{"compound": "MgMo4Al", "space_group": "C2/m", "method": "PET-OMat-S (machine-learned potential)", "bulk modulus [GPa]": 144}
{"compound": "Sn2SSe", "space_group": "R-3m", "system": "on the lattice of Pb2SSe", "method": "DFT (LDA)", "bulk modulus [GPa]": 49}
{"compound": "ordered In0.25Ga0.75Se0.75S0.25", "space_group": "P3m1, no. 156", "method": "PBE+D3(BJ)", "bulk modulus [GPa]": 30}
{"compound": "ScLa2InO6", "space_group": "R3, no. 146", "method": "MACE-MPA-0 (machine-learned potential)", "bulk modulus [GPa]": 99}
{"compound": "Heusler Co2MnSi", "method": "DFT-PBEsol", "bulk modulus [GPa]": 246}
{"compound": "GaAl2Bi3", "space_group": "Imm2, no. 44", "method": "DFT-PBEsol", "bulk modulus [GPa]": 43}
{"compound": "fcc scandium dihydride", "lab value": "bulk modulus 114 GPa", "method": "PET-OMat-S (machine-learned potential)", "bulk modulus [GPa]": 94}
{"compound": "rock-salt PbS", "space_group": "Fm-3m", "system": "at 4 GPa", "lab value": "PbS (galena, Fm-3m) at ambient pressure: bulk modulus 59.3 GPa (single crystal, 298 K, from single-crystal elastic constants)", "method": "PET-OMat-S (machine-learned potential)", "bulk modulus [GPa]": 66}
{"compound": "AgPbAlAs2", "space_group": "Pmmm, no. 47", "method": "PET-OMat-S (machine-learned potential)", "bulk modulus [GPa]": 43}
{"compound": "SmZnSi", "space_group": "P4/nmm, no. 129", "method": "MACE-MPA-0 (machine-learned potential)", "bulk modulus [GPa]": 75}
{"compound": "ZnHgSeTe", "space_group": "P3m1", "method": "MACE-MPA-0 (machine-learned potential)", "bulk modulus [GPa]": 41}
{"compound": "Ce3ZrO8", "space_group": "P4/mmm", "method": "SevenNet-l3i5 (machine-learned potential)", "bulk modulus [GPa]": 189}
{"compound": "Pd", "space_group": "Fm-3m", "lab value": "bulk modulus 182 GPa (293 K)", "method": "DFT-r2SCAN", "bulk modulus [GPa]": 185}
{"compound": "Ba3TaHf2O9", "space_group": "P4/mmm, no. 123", "method": "MACE-MPA-0 (machine-learned potential)", "bulk modulus [GPa]": 159}
{"compound": "ZrWHfC3", "space_group": "P3m1, no. 156", "method": "PET-OMAD-S (machine-learned potential)", "bulk modulus [GPa]": 266}
{"compound": "ordered Si0.5Ge0.5", "space_group": "Pmma, no. 51", "method": "GFN1-xTB (tight binding)", "bulk modulus [GPa]": 77}
{"compound": "ordered W0.125Mo0.875", "space_group": "P2/m, no. 10", "method": "MACE-MPA-0 (machine-learned potential)", "bulk modulus [GPa]": 317}
{"compound": "TiIrGe2", "space_group": "Pmn21", "method": "PET-OMat-S (machine-learned potential)", "bulk modulus [GPa]": 140}
{"compound": "MoNiSi2", "space_group": "Pmn21, no. 31", "method": "PET-OMat-S (machine-learned potential)", "bulk modulus [GPa]": 190}
{"compound": "TiPdZn2", "space_group": "P4/mmm, no. 123", "method": "SevenNet-0 (machine-learned potential)", "remark": "doubtful: it relaxed to a cell whose proportions differ from the given one's by over 8%", "bulk modulus [GPa]": 137}
{"compound": "nickel oxide", "space_group": "R-3m, no. 166", "lab value": "bulk modulus 173.3 GPa (trigonal, single crystal, 296 K, adiabatic, Hill average, ultrasonic pulse)", "method": "DFT-PBEsol", "remark": "doubtful", "bulk modulus [GPa]": 237}
{"compound": "PtNiCu2", "space_group": "C2/m, no. 12", "method": "DFT-PBE", "bulk modulus [GPa]": 184}
{"compound": "GaAlNP", "space_group": "P3m1, no. 156", "method": "PET-OMat-S (machine-learned potential)", "bulk modulus [GPa]": 99}
{"compound": "Mg2AsI", "space_group": "R3m", "method": "PBE+D3(BJ)", "bulk modulus [GPa]": 27}
{"compound": "TlGaF4", "space_group": "I-4m2, no. 119", "method": "PET-MAD-S 1.6 (machine-learned potential)", "bulk modulus [GPa]": 27}
{"compound": "TaVC2", "space_group": "R-3m, no. 166", "method": "PET-OMat-S (machine-learned potential)", "bulk modulus [GPa]": 285}
{"compound": "tetragonal rutile tin dioxide", "lab value": "bulk modulus 212.3 GPa (single crystal, 298 K, ultrasonic pulse superposition)", "method": "DFT-PBEsol", "bulk modulus [GPa]": 194}
{"compound": "GaTaC2", "space_group": "P63mc, no. 186", "method": "DFT-PBE", "bulk modulus [GPa]": 156}
{"compound": "ordered In0.2Ga0.4Al0.4Sb", "space_group": "Imm2, no. 44", "method": "DFT-PBEsol", "bulk modulus [GPa]": 51}
{"compound": "ordered Sn0.1Si0.9", "space_group": "I-4, no. 82", "method": "SevenNet-0 (machine-learned potential)", "bulk modulus [GPa]": 79}
{"compound": "ordered ZrS0.5Se1.5", "space_group": "C2, no. 5", "method": "MACE-MPA-0 (machine-learned potential)", "bulk modulus [GPa]": 4}
{"compound": "Cd3SSe2", "space_group": "I-4m2, no. 119", "method": "DFT-r2SCAN", "bulk modulus [GPa]": 55}